Simulation summary

molybdenum(VI) oxide-II (space group P2_1/m, #11), -0.75% uniaxial strain along [001] / r²SCAN+rVV10 / longest O–X distance (X = first-shell neighbor) 1.939 Å / ⟨ε_⊥⟩ 0.083 %
lead metavanadate (PbV2O6) (space group C222, #21) / r²SCAN / volume per atom 14.8 Å³ per atom
Ti4RuCu (space group P4/mmm), on the lattice of Ti4RuAg / HSE06 / calculated E_gap 0.00 eV
Ag5 La1 (space group F-43m, #216) / PET-OMat-S (machine-learned potential) / volume per atom 20.9 Å³ per atom
Pb1 Sn2 Ta9 (space group C2/m, #12) / PBEsol / distance from lead to the closest atom in its first coordination shell 2.894 Å / longest Pb–X distance (X = first-shell neighbor) 3.201 Å
La3 O1 Y1 (space group Pm-3m, #221) / SCAN+rVV10 / heat of formation -1.30 eV atom⁻¹
Al2 Mo1 Zn1 (space group I4/mmm, #139) / PBEsol+DMFT / calculated E_gap 0.00 eV
Al1 Ga4 P4 Sb1 (space group Imm2, #44), -1% biaxial strain in the (001) plane / GFN1-xTB (tight binding) / E_strain 1.493 meV/atom / average in-plane stress (tensile positive) -1.038 GPa
As1 Ga5 P1 Sb3 (space group R3m, #160), on the lattice of In5PAsSb3 / r²SCAN / mean nearest-neighbour (NN) spacing 2.671 Å / mean distance d_avg of the 4 nearest atoms from the Ga site 2.748 Å
SrCuZn2In (space group Imm2), on the lattice of SrAgZn2In / PBEsol / intrinsic resistivity at 300 K 18.6 μΩ cm
Mg1 Ni1 Pt2 (space group Cmmm, #65), +2.25% shear strain between [010] and [100] / PBEsol / net spin moment 0.00 μB per atom
hexagonal perovskite Ba5Ta4O15, +2% biaxial strain in the (0001) plane / r²SCAN / volume per atom 14.8 Å³ per atom; vs experimental value: unstrained Ba5Ta4O15 (P-3m1): volume = 14.29 Å³/atom (298 K, diffraction)
SrAuAg (space group P-1) / PBEsol / volume per atom 24.1 Å³ per atom
N1 P1 Y10 (space group P2/m, #10) / HSE06 / DOS near E_F (about ±0.4 eV) 0.967 states/eV per atom / highest Gamma-point phonon wavenumber of the calculated cell 391.4 cm⁻¹ / ΔE_mix vs. R-3m Y5N and R-3m Y5P 21.49 meV/atom
Nb2Al (space group P63/mmc) / PBEsol / ρ_0λ along c 12.11 10⁻¹⁶ Ω m²
Ba1 In1 Ni1 (space group P6_3/mmc, #194) / HSE03 / calculated E_gap 0.00 eV
Cu2 O2 Pb1 (space group C2/c, #15) / r²SCAN+rVV10 / volume per atom 14.6 Å³ per atom; vs experimental value: volume = 15.08 Å³/atom (diffraction)
Ag1 Al1 Zr1 (space group P-6m2, #187), +1.5% uniaxial strain along [0001], other dimensions held / r²SCAN (remark: without LO-TO splitting) / highest-frequency Γ mode without LO–TO splitting 308 cm⁻¹
B4 In1 N5 (space group Imm2, #44), at 3 GPa / PBEsol / softest optical mode frequency at q = 0 (negative if unstable) 158.8 cm⁻¹ / mean κ_lat (T = 300 K) 80.89 W/(m·K) / directionally averaged lattice thermal conductivity at 300 K without isotope scattering 86.94 W/(m·K)
CaLa2Li3 (space group P4/mmm) / PBEsol / softest optical mode frequency at q = 0 (negative if unstable) 49.58 cm⁻¹
Cu2 Li1 Na1 S2 (space group Imm2, #44) / PET-OMat-S+D3(BJ) (machine-learned potential) / G_Hill 31.25 GPa / Hill Young's modulus E_H 79.99 GPa / highest Gamma-point phonon wavenumber of the calculated cell 373.0 cm⁻¹ / ΔE_mix vs. P63/mmc NaCuS and P63/mmc LiCuS 20.44 meV/atom / Poisson's ratio from the Hill-averaged bulk and shear moduli 0.280 / polycrystalline longitudinal sound velocity 5.043 km s⁻¹
Au2 In1 Pd1 (space group I-4m2, #119) / SevenNet-0 (machine-learned potential) / bulk elastic modulus 128 GPa
Al1 Mo1 Ti3 W1 (space group I4/mmm, #139) / HSE06 (remark: without LO-TO splitting) / highest-frequency Γ mode without LO–TO splitting 327 cm⁻¹
ordered Mg0.75Cd0.25Te (space group P-43m, #215), -1.5% uniaxial strain along [111] / PET-MAD-S 1.6 (machine-learned potential) / mean κ_lat (T = 300 K) 6.886 W/(m·K) / lattice thermal conductivity perpendicular to the c axis at 300 K 6.974 W/(m·K) / κ_L,c(300 K) 6.710 W/(m·K) / directionally averaged lattice thermal conductivity at 300 K without isotope scattering 7.077 W/(m·K)
D022 VPt3, +3% biaxial strain in the (100) plane / MACE-MPA-0 (machine-learned potential) / volume per atom 15.3 Å³ per atom; vs experimental value: unstrained VPt3 (I4/mmm): volume = 14.36 Å³/atom (diffraction)
Al2 S2 Se1 (space group Immm, #71) / HSE06 / volume per atom 19.2 Å³ per atom
Cu1 Sc1 Sn1 (space group P6_3mc, #186) / PBEsol / softest optical mode frequency at q = 0 (negative if unstable) 99.43 cm⁻¹
ordered In0.5Al0.5N (space group P3m1, #156), at 2.5 GPa / PBEsol on HSE06 bands + spin-orbit coupling / one-third of the trace of the electron mobility tensor at 300 K 934.9 cm²/Vs / μ_e in the basal plane at 300 K 907.9 cm²/Vs / μ_e,∥c (300 K) 989.0 cm²/Vs / hole mobility μ_h at 300 K (averaged over directions) 37.26 cm²/Vs / μ_h,ab (300 K) 47.61 cm²/Vs / μ_h,c (300 K) 16.55 cm²/Vs
Ag1 Ge2 S4 Y1 (space group P2/m, #10) / PBEsol (remark: without LO-TO splitting) / highest-frequency Γ mode without LO–TO splitting 293 cm⁻¹
TaWIr6 (space group P4/mmm) / PET-OMat-S (machine-learned potential) / elastic modulus C44 246.8 GPa / Poisson's ratio from the Hill-averaged bulk and shear moduli 0.239 / polycrystalline longitudinal sound velocity 5.258 km s⁻¹ / isotropic aggregate V_S 3.079 km s⁻¹ / Debye characteristic temperature from elastic data 412.7 K
As1 Ga3 N3 Sc1 (space group P3m1, #156) / r²SCAN / crystallographic density D_x 5.265 g/cc / mean nearest-neighbour (NN) spacing 2.039 Å / lattice parameter along the a axis 3.470 Å / cell parameter along the c axis 11.22 Å / mean distance d_avg of the 4 nearest atoms from the Sc site 2.092 Å
W2InSi3 (space group P4mm) / SCAN / DOS near E_F (about ±0.2 eV) 0.368 states/eV per atom